First-principles data

compound  space group  case  lab value  functional  remark  result
monoclinic ordered BeHg0.5Zn0.5S2  Cm, no. 8  -  -  HSE06 hybrid DFT  -  ΔH_f -0.79 eV/atom
La4N2O3  C2/m  -  -  DFT (PBEsol)  -  average volume per atom 18.8 Å³/atom
monoclinic PdAu2Sn6  C2/m, no. 12  -  -  HSE06 hybrid DFT  -  density of states within about 0.2 eV of the Fermi energy 0.337 states/eV per atom
tetragonal MgY2Cu2  P4/mbm, no. 127  Lu at the Y position, 12.5% Lu-doped  -  r2SCAN meta-GGA  -  density of states within about 0.4 eV of the Fermi energy 0.819 states/eV per atom
MgPbSn2Te4  P2/m  -  -  HSE06 hybrid DFT  -  computed largest eigenvalue gap in the neighborhood of the Fermi level 0.360 eV; computed highest occupied to lowest unoccupied eigenvalue gap 0.360 eV
(110)-oriented cubic NbNiCuAl surface  F-43m, no. 216  4.2-Å-thick slab  -  HSE06 hybrid DFT  -  density of states within about 0.2 eV of the Fermi energy 0.636 states/eV per atom
orthorhombic PtCuAl6  Pmmm, no. 47  -  -  PET-OMAD-S (machine-learned potential)  -  ΔH_f -0.29 eV/atom
NbOBr2 (niobium oxide dibromide)  -  In at the Nb position in a sheet, 1 out of 8  -  HSE06 hybrid DFT  -  substitution energy E_sub 2.97 eV
monoclinic ZnN4H8Cl2  C2/m, no. 12  -  a = 8.99, b = 7.92, c = 4.13 Å (diffraction, on the paper's own axes)  HSE06 hybrid DFT  -  unit-cell edge length a 9.008 Å; b-axis length 8.204 Å; lattice parameter c 4.163 Å
monoclinic LaMoO4  C2/c, no. 15  -  -  PBEsol+DMFT  -  maximum PM-phase persistent d-shell moment 0.858 μ_B; highest instantaneous on-site magnetic moment of the d electrons 1.644 μ_B; quasi-particle mass in units of the bare band mass 3.479
tetragonal LaFe4Al8  I4/mmm, no. 139  neutral vacancy on the Fe sublattice, cell size N_atoms = 26  -  r2SCAN meta-GGA  -  mean outward displacement of first-shell atoms from the defect site 0.018 Å; largest displacement magnitude among host-lattice atoms 0.071 Å
monoclinic Ti4NbNi3Ge4  Pm, no. 6  -  -  DFT (PBEsol)  -  density of states within about 0.4 eV of the Fermi energy 0.703 states/eV per atom
Ge5Si9C2  Pm  neutral C vacancy (next to 4 Si), 32-atom cell, from the pure elements  -  r2SCAN meta-GGA  doubtful  formation energy 1.21 eV
monoclinic RhTaO4  P2/c, no. 13  Ir at the Rh position, 1 out of 4  -  DSH  -  computed largest eigenvalue gap in the neighborhood of the Fermi level 2.604 eV; computed highest occupied to lowest unoccupied eigenvalue gap 2.604 eV
monoclinic Fe3Co2Ni5  P2/m, no. 10  -  -  DFT (PBEsol)  -  average distance from Co to its 12 nearest neighbors 2.462 Å
monoclinic Bi5SbS9  Cm, no. 8  -  -  MACE-MPA-0+D3(BJ) (machine-learned potential)  -  bulk modulus K 30 GPa
(11-20)-oriented rhombohedral RuIrNi2Al4 surface  R-3m, no. 166  4.1-Å-thick slab  -  MACE-MPA-0 (machine-learned potential)  -  surface formation energy 1.77 J/m²
hexagonal Pt2Zn3Sn2  P63/mmc, no. 194  -  -  r²SCAN+SOC  -  density of states within about 0.4 eV of the Fermi energy 0.261 states/eV per atom
(11-20)-oriented rhombohedral Ag3Al surface  R-3m, no. 166  4.3-Å-thick slab  -  r2SCAN meta-GGA  -  surface formation energy 1.11 J/m²
tetragonal ZrNiGe2  P4/nmm, no. 129  -  -  SG4  -  density of states within about 0.4 eV of the Fermi energy 0.653 states/eV per atom
orthorhombic Mg2HgHf3Ti3Ag3  Cmm2, no. 35  -  -  r2SCAN meta-GGA  -  density of states within about 0.4 eV of the Fermi energy 0.579 states/eV per atom; G_Hill 46.97 GPa; Young's modulus (Voigt–Reuss–Hill average) 121.0 GPa; highest Γ-point phonon frequency of the simulation cell 261.3 1/cm; ΔH_mix relative to MgHfTiAg (P4mm) and HgHfTiAg (P4mm) -20.57 meV per atom; Hill-averaged Poisson ratio 0.288
TlMnAsI6  P312  (11-20) surface, 14.6 Å film  -  r2SCAN meta-GGA  -  magnetic moment 0.56 Bohr magnetons per atom
AgBiF4  P4/mmm  -  -  DFT (PBEsol)  -  elastic stiffness constant C44 14.23 GPa; Hill-averaged Poisson ratio 0.365; polycrystalline P-wave velocity 3.919 km/s; speed of sound (shear waves, polycrystal) 1.807 km/s; θ_D from elastic constants 245.6 K
tetragonal Mn5CoNi4  P4/m, no. 83  -  -  DFT (PBEsol)  -  magnetic moment 2.21 Bohr magnetons per atom
Ni3CuAl4  Pmmm  Co substituting for Cu, 1 in 4  -  r2SCAN meta-GGA  -  density of states within about 0.4 eV of the Fermi energy 0.381 states/eV per atom
PbCdI4  C2/m  Al substituting for Cd, 1 in 6  -  HSE06+D3(BJ)  doubtful: a missing or small moment may come from starting with too little spin, or none  substitution energy E_sub 1.29 eV
hexagonal ordered Hf1.5Zr0.5NbN3  P-6m2, no. 187  neutral Hf-on-Zr antisite, 48 atoms per supercell, pure elements as reference  -  SevenNet-l3i5 (machine-learned potential)  -  formation energy -0.22 eV
trigonal CuCdZn2O4  P3m1, no. 156  F at the O position (next to 3 Cd and 1 Cu), 6.25% F-doped  -  DFT (PBEsol)  -  density of states within about 0.4 eV of the Fermi energy 0.351 states/eV per atom; total magnetic moment per cell 0.000 μ_B; largest local spin magnetic moment μ_spin 0.002 μ_B
SrAg4  I4/mmm  neutral Ag vacancy (8-fold site), 25-atom cell, Ag-rich  -  WC  doubtful: it includes the strain energy of another functional's geometry  formation energy 0.50 eV
(001)-oriented monoclinic HgPb2Br4 surface  C2/m, no. 12  7.2-Å-thick slab  -  HSE06 hybrid DFT  -  computed energy gap 2.27 eV
(100)-oriented tetragonal ScHfCu surface  P4/nmm, no. 129  6.3-Å-thick slab  -  DFT (PBEsol)  -  surface formation energy 1.87 J/m²
monoclinic ordered In0.2Ga0.2Al0.6N  Cm, no. 8  Zn at the Al position (site 2 of 3), 1 out of 9  -  DFT (PBEsol)  -  substitution energy E_sub 4.19 eV